crystal & space group & system & method & remark & volume [Å3/atom] & experiment \\
\hline
Cu1 Nd1 Ni4 & Cmmm, #65 & +0.75% biaxial strain parallel to (001) & PET-OMat-S (machine-learned potential) & - & 14 & - \\
IrGe4 & P3121 & - & SevenNet-0 (machine-learned potential) & - & 18 & - \\
Al4 As1 Ga2 P5 & P3m1, #156 & -3% biaxial strain parallel to (0001) & HSE06 & - & 20 & - \\
ordered Sn$_{0.5}$Si$_{1.5}$O$_3$ & R$\bar{3}$, #148 & - & r²SCAN+rVV10 & - & 13 & - \\
In1 Pd1 & P6/mmm, #191 & - & MACE-MPA-0 (machine-learned potential) & - & 21 & - \\
Au₂N₄TeSe & P1̄, no. 2 & P1̄ configuration, 100% heteroatomic pairs & PET-OMat-S+D3(BJ) (machine-learned potential) & doubtful: it relaxed to a cell whose proportions differ from the given one's by over 8% & 25 & - \\
C4 Cl3 Co1 O4 Pb1 & R3, #146 & - & rVV10 & - & 20 & - \\
C$_9$H$_6$FeO$_8$ & P$\bar{1}$, #2 & under 0.5 GPa pressure & r²SCAN+rVV10 & - & 11 & C9H6FeO8 (P-1) at ambient pressure: volume 11.81 Å³/atom (100 K, diffraction) \\